Calculated properties

compound	symmetry	system	theory	remark	result	experiment
NiAs-type chromium antimonide	P6_3/mmc	-	GGA-PBEsol	-	density of electronic states g(E) within roughly 0.2 eV on either side of the Fermi level 0.585 states/eV per atom; mean Fermi speed 4.539 10⁵ m/s; near-E_F spin polarization 22.23 %; maximum atom-resolved spin moment 2.631 Bohr magnetons	ordered moment 2.8 μB (NiAs type, for Cr, neutron diffraction)
ZrNCl	R-3m	neutral N vacancy, 24-atom cell	SCAN	doubtful	net spin magnetisation per cell 0.115 Bohr magnetons; maximum atom-resolved spin moment 0.016 Bohr magnetons	-
Sn4S5Se3	R3m	Br substituting for S (site 3 of 3), 10% Br	DFT-LDA	-	a-axis lattice constant 7.420 angstrom; c-axis length 18.09 angstrom; ⟨d⟩ from the doped site to its 3 NNs 2.861 angstrom; volume change per atom 1.162 %	-
AlInAsSb	P3m1	-	GGA-PBEsol	-	a-axis lattice constant 4.327 angstrom; c-axis length 7.088 angstrom	-
Bi4Hg2Sr3Ba	Cm	-	GGA-PBEsol	-	formation energy per atom -0.7 eV/atom	-
MoTiZrN3	Pm	-	r²SCAN	-	average nearest-neighbor distance around Zr (CN = 6) 2.228 angstrom	-
AlInPSb	P3m1	-	r²SCAN	-	a-axis lattice constant 4.218 angstrom; c-axis length 7.076 angstrom	-
α-cristobalite-like CO2	P41212	(001) surface, 5.6 Å film	MACE-MPA-0 (machine-learned potential)	-	specific surface energy -0.5 J/m2	-
GdPt3	Pm-3m	-	GGA-PBEsol	-	cell volume per atom 17 A^3/atom	volume 17.12 Å³/atom (diffraction)
PdBe5	Cm	neutral carbon interstitial defect (C_i), under -0.5% of biaxial strain in the (110) plane, 36-atom cell, Pd-rich	GGA-PBE	-	formation energy E_f 3.3 eV	-
BiNbLi2O6(11-20) surface	R-3	5.3 Å film	GGA-PBE	-	CBM depth below vacuum 5.7 eV	-
Ru	Fm-3m	(001) surface, 3.8 Å film	DFT-LDA	-	calculated E_g 0.0 eV	bulk Ru (P63/mmc): band gap 0 eV (a metal, no gap)
aluminum phosphate	I-4	neutral missing aluminum atom (VAl), under -1% of biaxial strain in the (001) plane, 30-atom cell	r²SCAN	-	net spin magnetisation per cell 3 Bohr magnetons; maximum atom-resolved spin moment 0.452 Bohr magnetons	-
stannous fluoride(001) surface	P4_12_12	8.5 Å film	HSE06@PBE	-	ionization potential 6.6 eV	-
HPbOBr(100) surface	Pnma	10.9 Å film	HSE	-	ionization potential 7.2 eV	-
Na6S2O8FCl	Fm-3m	lead substituting for sodium (PbNa), 1 in 12	PBE+D3(BJ)	doubtful	net spin magnetisation per cell 0.999 Bohr magnetons; maximum atom-resolved spin moment 0.466 Bohr magnetons	-
MnP-type nickel monosilicide(100) surface	-	10.3 Å film	GGA-PBE	-	WF 4.8 eV	NiSi (Pnma): work function 4.82 eV
RuNiAl2	P4/mmm	Fe substituting for Ni, 25% Fe	GGA-PBEsol	-	density of electronic states g(E) within roughly 0.4 eV on either side of the Fermi level 0.499 states/eV per atom	-
HfBa2O4	I4/mmm	-	GGA-PBEsol	-	a-axis lattice constant 4.150 angstrom; c-axis length 13.40 angstrom	-
TiSiC2	P3m1	antimony substituting for silicon (SbSi) (site 4 of 4), 1 in 12	r²SCAN	-	a-axis lattice constant 3.204 angstrom; c-axis length 21.44 angstrom; ⟨d⟩ from the doped site to its 4 NNs 2.112 angstrom; volume change per atom 1.765 %	-
aluminum oxychloride	Pmmn	sheet, 3 layers	r2SCAN+D3(BJ)	-	⟨d_NN⟩ 2.001 angstrom; thickness d from the bottommost to the topmost atom 20.56 angstrom; mean layer spacing 7.787 angstrom	-
ZnK4CSe(11-20) surface	R3m	8.3 Å film	GGA-PBE	-	specific surface energy 0.3 J/m2	-
Nb2Y5LaO14	C2/m	-	MACE-MPA-0 (machine-learned potential)	-	shear modulus (VRH average) 69.59 GPa; VRH Young's modulus 177.7 GPa; frequency of the highest optical mode at Γ in the computed cell 841.8 cm-1; Hill-averaged Poisson ratio 0.277; polycrystalline longitudinal elastic wave velocity v_l 6.440 km/s; S-wave velocity of the polycrystalline material 3.576 km/s	-
CaBAs	C2/m	-	r²SCAN	-	cell volume per atom 22 A^3/atom	-
B2 cesium chloride	-	-	PW91	-	calculated largest spacing between adjacent energy levels near the Fermi level 5.356 eV; calculated energy of the lowest unoccupied state relative to the highest occupied state 5.356 eV	band gap 8.3 eV
Li2AuGa	F-43m	(110) surface, 10.9 Å film	r2SCAN+SOC	-	WF 3.9 eV	-
4H-SiC	P63mc	In substituting for Si (site 1 of 2), under +1% of biaxial strain in the (0001) plane, 1 in 16	DFT-LDA	doubtful: it includes the strain energy of another functional's geometry	substitution energy 4.2 eV	-
Sb2STe2	R3m	sheet, 2 layers	PBE+D3(BJ)	doubtful	CBM depth below vacuum 5.3 eV	-
IrMo2RuSi8	Cmmm	-	GGA-PBE	-	density of electronic states g(E) within roughly 0.4 eV on either side of the Fermi level 0.410 states/eV per atom	-
GeSiO4(010) surface	P2_1/c	6.5 Å film	PET-OMAD-S (machine-learned potential)	-	specific surface energy 1.1 J/m2	-
Al4CuRu	I422	neutral carbon interstitial defect (C_i), 24-atom cell, from the pure elements	MACE-MPA-0 (machine-learned potential)	-	formation energy E_f 1.2 eV	-
AlGaAs2(11-20) surface	P3m1	6.0 Å film	PET-OMat-S (machine-learned potential)	-	specific surface energy 0.6 J/m2	-